Calculated properties

According to r²SCAN, T′-La2CuO4 (space group I4/mmm) (-2.25% biaxial strain in the (100) plane, other dimensions held) (remark: without LO-TO splitting) has a highest zone-center phonon frequency of 514 cm-1. In experiments on unstrained La2CuO4 (Cmce), the highest zone-centre phonon is 684 cm⁻¹ (10 K, infrared reflectance with Kramers-Kronig analysis). According to DD-r²SCANH, InGeCrF6 (space group P3) (on the lattice of InSnCrF6) has a net magnetic moment of 0.33 μB/atom. According to r²SCAN, GaAlNAs (space group P3m1) has a density of states within about 0.2 eV of the Fermi level of 0.064 states/eV per atom. At the GGA-PBEsol level, CaTl2I4 (space group C2/m) (-3.6% uniaxial strain along [010], other dimensions held) shows a lowest optical phonon at the zone centre (negative if imaginary) of 24.12 cm⁻¹, a mean electronic relative permittivity of 5.186 and a long-wavelength refractive index (mean over directions) of 2.277. According to r²SCAN0, 2H-AlP (pressurized to 1.5 GPa) has a theoretical smallest direct gap of 4.297 eV. In the lab, AlP (cubic, F-43m) at ambient pressure shows a smallest direct gap of 3.6 eV (4.2 K, at Γ point). At the GGA-PBEsol level, the cesium magnesium tin chloride Cs2MgSnCl6 (space group Fm-3m) shows a bulk modulus of 31 GPa. According to HSE12s+SOC, the potassium platinum sulfide K2PtS2 (space group Immm) has a theoretical smallest direct gap of 3.166 eV. At the PET-OMAD-S (machine-learned potential) level, the Ba-Ca-Zn compound BaCaZn (space group P4/nmm) shows a shear modulus (Hill average) of 12.19 GPa, a Young's modulus (Hill average) of 29.91 GPa, an elastic constant C11 of 38.74 GPa, an elastic constant C12 of 8.39 GPa, an elastic constant C13 of 11.51 GPa and an elastic constant C33 of 25.83 GPa. At the r²SCAN level, Cs2SnCl3Br (space group I4mm) shows a lattice constant a of 5.565 Å, a lattice constant c of 17.77 Å, a density of 3.443 g/cm³ and a mean distance to the nearest neighbour of 3.024 Å. At the r²SCAN level, ordered Ba0.5Sr0.25Ca0.25 (space group F-43m) shows a volume of 56.2 Å³/atom. At the MACE-MPA-0 (machine-learned potential) level, the Ca-Pd-Au compound Ca8Pd3Au (space group P422) shows a volume of 28.6 Å³/atom. According to GGA-PBEsol, YInSTe (space group R3m) (remark: doubtful: two programs disagree under PBEsol) has a mean lattice thermal conductivity at 300 K of 1.159 W/(m K), a lattice thermal conductivity across the c axis at 300 K of 1.295 W/(m K) and a mean lattice thermal conductivity at 300 K with a single isotope of each element of 1.163 W/(m K). At the evGW0@r²SCAN level, the silver copper titanium sulfide Ag2Cu2TiS4 (space group I-42m) shows a theoretical smallest direct gap of 2.287 eV. At the optB88-vdW level, perovskite SrFeO3 shows a net magnetic moment of 0.69 μB/atom. In experiments on it, the saturation moment per atom is 0.7 μB (in a saturating field, 4 K, pulsed-field magnetization along [111]). According to TM, ZrTe2S6 (space group C2/m) (remark: doubtful) has a hole mass (harmonic mean over directions) of 0.363 m_e. According to WC, the Hf-Au-Zn compound HfAuZn2 (space group F-43m) (constrained to the HfPdZn2 lattice) has a theoretical band gap of 0.00 eV. At the MS-B86bl level, SbGa3N3As (space group Cm) (remark: doubtful: it includes the strain energy of another functional's geometry) shows a formation energy of 0.22 eV/atom. According to GGA-PBEsol, the scandium aluminum oxide Sc2AlO (space group P6_3/mmc) has a density of states within about 0.2 eV of the Fermi level of 0.371 states/eV per atom, a shear modulus (Hill average) of 82.43 GPa, a Young's modulus (Hill average) of 199.3 GPa, an elastic constant C11 of 211.7 GPa, an elastic constant C12 of 51.99 GPa and an elastic constant C13 of 69.95 GPa. At the PET-OMat-S (machine-learned potential) level, 2H delafossite YCuO2 (pressurized to 2.5 GPa) shows a volume of 15.2 Å³/atom. According to PET-OMat-S (machine-learned potential), Zr4Fe2Ni2Bi3Sb (space group C2) has a lowest optical phonon at the zone centre (negative if imaginary) of 69.72 cm⁻¹. According to rev-vdW-DF2, the scandium tin telluride Sc2SnTe (space group C2/m) has a density of states within about 0.4 eV of the Fermi level of 0.328 states/eV per atom. According to HSE, the Ir-Ni-In compound IrNiIn4 (space group P4/mmm) has a lowest optical phonon at the zone centre (negative if imaginary) of 83.59 cm⁻¹. At the PET-OMat-S (machine-learned potential) level, Al2B2As3P (space group Pm) shows a volume of 17.7 Å³/atom. At the GGA-PBEsol level, Nb2Pd3 (space group Immm) (+3% uniaxial strain along [010]) shows a density of states within about 0.2 eV of the Fermi level of 0.717 states/eV per atom, an energy relative to the unstrained cell of 7.648 meV/atom and a uniaxial stress, positive in tension of 5.355 GPa.